Simulation summary

TiCo in P-6m2 by PBE → average volume per atom 13.6 Å^3/atom
ordered Mg<sub>0.5</sub>Hg<sub>0.5</sub>S<sub>0.25</sub>Te<sub>0.75</sub> in Pmm2 by PET-OMat-S (machine-learned potential) → formation enthalpy -0.56 eV atom⁻¹
Mn3AuZn2 in P-3m1 by SevenNet-l3i5 (machine-learned potential) → average volume per atom 14.7 Å^3/atom
Sr2ZrSnO6 in P4/mmm by SevenNet-l3i5 (machine-learned potential) → elastic constant C<sub>44</sub> 74.15 GPa
ordered InAs<sub>0.5</sub>P<sub>0.5</sub> in P-4m2 by PBE → average volume per atom 28.0 Å^3/atom
β-Si<sub>3</sub>N<sub>4</sub>, under biaxial strain of +1.5% in the (0001) plane by GFN1-xTB (tight binding) → hole effective mass m<sub>h</sub>* harmonically averaged over directions 1.793 m₀, energy difference ΔE with respect to the unstrained lattice 6.454 meV atom⁻¹, mean in-plane normal stress in the tension-positive convention 5.979 GPa
Pb<sub>4</sub>C<sub>3</sub>Ge in P-4m2 by PBEsol (remark: without LO-TO splitting) → highest-frequency Γ mode without LO–TO splitting 492 cm-1
InGaO3 in R3c by r2SCAN → average volume per atom 11.0 Å^3/atom; vs expt.: InGaO3 (P63/mmc): volume = 11.42 Å³/atom (diffraction)